Simulation summary

Heusler Ni2TiGa [Fm-3m] by revTPSS -> formation energy -0.59 eV atom⁻¹; vs observed: formation enthalpy = -170 kJ/mol (298 K, direct reaction calorimetry)
Ag8SnSe6 [Pmn21] by r2SCAN+rVV10 (remark: it relaxed far from the starting structure) -> formation energy -0.19 eV atom⁻¹; vs observed: formation enthalpy = -320 kJ/mol, or -0.221 eV per atom (from the EMF of concentration cells)
tantalum pentachloride [#12] by r2SCAN0 -> formation energy -1.61 eV atom⁻¹; vs observed: formation enthalpy = -858 kJ/mol (monoclinic)
rock salt thulium arsenide [#225] by BEEF-vdW -> formation energy -1.47 eV atom⁻¹; vs observed: formation enthalpy = -72.8 kcal/mol (NaCl structure)